Computed values

With DFT (PBE), we obtain for orthorhombic CoAsTe [#31] a heat of formation of -0.2 eV/atom.
Experiment gives LiBeH3 (Pnma) a volume of 6.30 Å³/atom (diffraction). With DFT (PBE), we obtain for monoclinic LiBeH₃ [#15] a volume per atom of 8 Å3/atom.
Calculations on tetragonal Ta₃OsC [#129] with DFT (r2SCAN) yield a heat of formation of -0.5 eV/atom.
With r²SCAN with spin-orbit coupling, self-consistent, we obtain for Mn4Bi3Sb [P-6m2] a K (self-consistent r2SCAN+SOC) of 2.38 MJ/m³ and a MAE per magnetic atom (r2SCAN, self-consistent) of 0.705 meV.